With r2SCAN+U, we obtain for Ba2CoTeO6 (space group C2/m) an energy above the convex hull of 0.0 meV per atom, a D_calc of 6.63 g/cm³ and a DFT+SOC formation energy of -2.214 eV per atom.

Calculations on Fe2NiRh (space group I4/mmm) with r²SCAN yield a dip position in the reflection spectrum of 610 nm and a reflectivity at the dip of 57 %.

Calculations on Sr5Bi3H (space group I4/mcm) with r2SCAN+rVV10 yield a closest Sr–H contact distance of 2.49 Å and a closest Sr–Bi contact distance of 3.27 Å.

Calculations on Li2SrCeCl8 (space group P2/m) with r2SCAN+rVV10 yield a theoretical min. direct gap of 1.30 eV.

Calculations on barium stannate (space group Pnma) with r²SCAN yield a mean net atomic charge of Ba from Bader analysis of 1.62 e, a mean net atomic charge of Sn from Bader analysis of 2.39 e and a mean net atomic charge of O from Bader analysis of -1.34 e.

With r²SCAN, we obtain for RhIr6Pt (space group P4/mmm) a ratio of absorption cross-section to particle volume for a small sphere suspended in water at wavelengths of 400 to 700 nm of 6.9 μm²/μm³ and a ratio of absorption cross-section to particle volume for a small sphere suspended in water at wavelengths of 700 to 1350 nm of 1.7 μm²/μm³.

Calculations on SrPd2In (space group Pmma) with r²SCAN yield an electric field gradient Vzz at Sr of -2.25 ×10²¹ V/m², a η of the EFG at Sr of 0.65, an abs(CQ) for Sr of 16.6 MHz, a position of the highest-frequency peak in the strontium NQR spectrum of 2.66 MHz, an electric field gradient Vzz at In of 12.7 ×10²¹ V/m² and a η of the EFG at In of 0.18.

With r²SCAN, we obtain for HfCu2P2 (space group P-3m1) a dip position in the reflection spectrum of 620 nm and a reflectivity at the dip of 42 %.

With r²SCAN, we obtain for Rh5BeGa4 (space group P4/mmm) a Rh 4d contribution to N(EF) in states per eV per Rh atom of 0.26, a Ga 4s contribution to N(EF) in states per eV per Ga atom of 0.038 and a Ga 4p contribution to N(EF) in states per eV per Ga atom of 0.084.

With r²SCAN, we obtain for HfPd5Al (space group P4/mmm) an imaginary part of the interband dielectric function at 0.5 eV of 2.7, an imaginary part of the interband dielectric function at 0.75 eV of 7.4, an imaginary part of the interband dielectric function at 1 eV of 8.6, an imaginary part of the interband dielectric function at 1.25 eV of 8.4, an imaginary part of the interband dielectric function at 1.5 eV of 14 and an imaginary part of the interband dielectric function at 2 eV of 30.

Calculations on K3Hg2Cl2F5 (space group I4/mmm) with r²SCAN yield a closest Hg–F contact distance of 2.23 Å, a closest Hg–Cl contact distance of 2.50 Å and a closest K–F contact distance of 2.94 Å.

Calculations on CaNb2O4 (space group Pbcm) with r²SCAN yield an electric field gradient Vzz at Ca of -4.46 ×10²¹ V/m², a η of the EFG at Ca of 0.58, an abs(CQ) for Ca of 4.40 MHz and a position of the highest-frequency peak in the calcium NQR spectrum of 0.911 MHz.

Calculations on Fe2TiTe3 (space group P21/m) with r2SCAN+rVV10 yield a theoretical band-gap energy (incl. SOC) of 0.00 eV.

In the lab, NbO2F (alloy, Pm-3m) shows a band gap of 3.2 eV. With HSE, we obtain for NbO2F (space group P212121) a theoretical E_gap of 4.37 eV.

With r²SCAN, we obtain for ScO (space group P63/m) a ΔEf of -3.10 eV per atom.

With r2SCAN+rVV10, we obtain for Cs2NaTbBr6 (space group Fm-3m) a ΔEf of -2.10 eV per atom.

Calculations on Zr3N2S (space group P63/mmc) with r²SCAN yield a N(EF) of 0.26 per eV per atom.

Calculations on Hf3VPd12 (space group P4/mmm) with r²SCAN yield a Hf 5d contribution to N(EF) in states per eV per Hf atom of 0.14, a V 3d contribution to N(EF) in states per eV per V atom of 0.94 and a Pd 4d contribution to N(EF) in states per eV per Pd atom of 0.049.

Calculations on Ba3SrP2N6 (space group P-3m1) with r²SCAN yield a hole effective mass in the ab plane of 0.71 m₀ and a hole effective mass along [001] of 10 m₀.

Calculations on Mg2TiPt9 (space group P4/mmm) with r²SCAN yield a reflectivity at 450 nm of 66 %, a reflectivity at 550 nm of 68 %, a reflectivity at 633 nm of 66 % and a reflectivity at 650 nm of 65 %.

Calculations on Ba6O3NF2 (space group C2/m) with r²SCAN yield a Ba 5d contribution to N(EF) in states per eV per Ba atom of 0.37, an O 2p contribution to N(EF) in states per eV per O atom of 0.012, a N 2p contribution to N(EF) in states per eV per N atom of 0.030 and a F 2p contribution to N(EF) in states per eV per F atom of 0.008.

With r²SCAN, we obtain for lithium tetrahydroberyllate (space group P21/c) a ratio of bulk to shear moduli (K/G) of 1.60, a longitudinal sound velocity of 8.37 km/s, a transverse acoustic velocity of 4.89 km/s, a Debye sound velocity vD of 5.42 km/s, a ΘD of 795 K and a minimum lattice thermal conductivity of 2.4 W/(m·K).

Calculations on SrPd2Bi (space group Pmmn) with r2SCAN+rVV10 yield a K0 of 49 GPa.

Calculations on FeCu2 (space group I4/mmm) with r²SCAN yield a mean net atomic charge of Fe from Bader analysis of 0.27 e and a mean net atomic charge of Cu from Bader analysis of -0.14 e.